| Crystal | Symmetry | System | Method | Remark | Result | measured |
|---|---|---|---|---|---|---|
| orthorhombic Gd2EuO3 | Imm2, No. 44 | +4.5% axial strain in the [100] direction | HSE03 | - | highest spin moment of any atom 6.823 μ_B | - |
| cubic CuAlCr4S8 | F-43m, No. 216 | - | DFT-HSE06 | - | highest spin moment of any atom 3.029 μ_B | ordered moment = 2.2 μB (for Cr, 2 K, powder neutron diffraction) |
| orthorhombic EuH2 | Pnma, No. 62 | under biaxial strain of +1.5% in the (001) plane, other dimensions fixed | DFT-PBEsol | - | highest spin moment of any atom 6.583 μ_B; E_strained − E_unstrained 1.619 meV atom⁻¹; average in-plane stress (tensile positive) 1.693 GPa | - |
| defect chalcopyrite MnGa2S4 | - | moments aligned ferromagnetically | AM05 | - | highest spin moment of any atom 3.954 μ_B | - |
| trigonal MoNb3S4Se4 | P3m1, No. 156 | - | PBE+D3(BJ) | - | highest spin moment of any atom 0.140 μ_B | - |
| monoclinic TlNiO2F2 | P2_1/m, No. 11 | - | PBE+U | - | highest spin moment of any atom 1.410 μ_B | - |
| triclinic Re2O4Cl5 | P1, No. 1 | - | rev-vdW-DF2 | - | highest spin moment of any atom 0.707 μ_B | - |
| monoclinic MnPS3 | C2/m, No. 12 | ε_biax = +1.6% in the (001) plane | optB88-vdW | - | highest spin moment of any atom 4.270 μ_B; E_strained − E_unstrained 4.177 meV atom⁻¹; average in-plane stress (tensile positive) 2.002 GPa | unstrained MnPS3 (monoclinic layered, antiferromagnetic, C2/m): ordered moment = 4.43 μB (for Mn, neutron powder diffraction) |
| Heusler VNi2Sn | Fm-3m, No. 225 | - | DFT-PBEsol | - | highest spin moment of any atom 0.577 μ_B | - |
| Cd2Mn3O8 | C2/m | - | DFT (LDA) | - | highest spin moment of any atom 2.691 μ_B | - |
| NiPS3 | C2/m | +5.4% shear strain between [010] and [001] | rev-vdW-DF2 | - | highest spin moment of any atom 1.035 μ_B; E_strained − E_unstrained 2.072 meV atom⁻¹; shear stress τ 0.678 GPa | unstrained NiPS3 (C2/m): ordered moment = 1.05 μB (for Ni, by neutron diffraction) |
| rhombohedral Ba2LaRuO6 | R-3, No. 148 | under 5 GPa pressure | PBE0@PBE | - | highest spin moment of any atom 1.997 μ_B | Ba2LaRuO6 (P-1) at ambient pressure: ordered moment = 1.96 μB (powder, for Ru, neutron diffraction) |
| orthorhombic SnNiBO4 | Cmce, No. 64 | - | DFT-r2SCAN | - | highest spin moment of any atom 1.690 μ_B | - |
| tetragonal NiMn | P4/mmm, No. 123 | -1.5% axial strain in the [001] direction | DFT-PBE | - | highest spin moment of any atom 2.795 μ_B | - |
| rutile NiF2 | P42/mnm | - | mBJ | - | highest spin moment of any atom 1.858 μ_B | ordered moment = 2 μB (rutile, for Ni) |
| tetragonal Pb2TiRuO6 | I4/m, No. 87 | +1.6% axial strain along [001] at fixed cross-section | DFT-HSE06 | - | highest spin moment of any atom 1.152 μ_B | - |
| VSnSe4 | - | sheet, -2% uniaxial strain along a shortest lattice vector | DFT-PBEsol | doubtful | highest spin moment of any atom 0.000 μ_B | - |
| orthorhombic Ba6VMn3O14 | Amm2, No. 38 | - | DFT-r2SCAN | - | highest spin moment of any atom 3.370 μ_B | - |
| orthorhombic ordered Hf0.5Ti0.5VO4 | Imm2, No. 44 | ε_biax = -0.8% in the (001) plane | DFT-HSE06 | - | highest spin moment of any atom 0.788 μ_B | - |
| sarcopside-type Ni3P2O8 | - | under 6 GPa pressure | LDA+U | - | highest spin moment of any atom 1.722 μ_B | - |
| orthorhombic CuFeAsO4 | Pnma, No. 62 | - | PBE+U | - | highest spin moment of any atom 3.750 μ_B | - |
| orthorhombic CdMnTe2 | Cmmm, No. 65 | ε_biax = -1% in the (100) plane | DFT-PBE | - | highest spin moment of any atom 4.047 μ_B; E_strained − E_unstrained 1.682 meV atom⁻¹; average in-plane stress (tensile positive) -0.969 GPa | - |
| rhombohedral Cs4MnNi3F12 | R-3m, No. 166 | - | HSE03 | - | highest spin moment of any atom 4.656 μ_B | - |
| cubic EuTiO3 | Pm-3m, No. 221 | lattice fixed to that of LaTiO3 | DFT-PBEsol | - | highest spin moment of any atom 6.495 μ_B | - |
| hexagonal Sc2Mn2N3Cl3 | P-6m2, No. 187 | - | DFT-HSE06 | - | highest spin moment of any atom 3.898 μ_B | - |
| hexagonal Y2VAs2O2 | P-6m2, No. 187 | under 2.5 GPa pressure | DFT-HSE06 | - | highest spin moment of any atom 1.902 μ_B | - |
| CoBr2 | P-3m1 | spins alternating (0001) planes | rev-vdW-DF2 | - | highest spin moment of any atom 2.402 μ_B; energy relative to the ferromagnetically initialized state -14.63 meV per Co atom | CoBr2 (P-3m1): ordered moment = 2.86 μB (for Co, 4.2 K) |
| orthorhombic La3SnVO8 | Cmcm, No. 63 | - | PBE+U | - | highest spin moment of any atom 0.000 μ_B | - |
| Cr3CoS4Br4 | - | freestanding sheet, uniaxial Δa/a0 = +2.4% at fixed transverse dimensions, with a the shortest lattice vector | DFT-HSE06 | - | highest spin moment of any atom 3.021 μ_B | - |
| rhombohedral MnO | R-3m, No. 166 | - | DFT-r2SCAN | - | highest spin moment of any atom 4.430 μ_B | ordered moment = 4.45 μB (AF rB1 (rhombohedrally distorted B1), for Mn) |
| SrLaFeTiO6 | F-43m | on the lattice of BaLaFeTiO6 | DFT-r2SCAN | - | highest spin moment of any atom 4.103 μ_B | - |
| Sr2MnFeO6 | P4/mmm | - | HSEsol | - | highest spin moment of any atom 3.566 μ_B | - |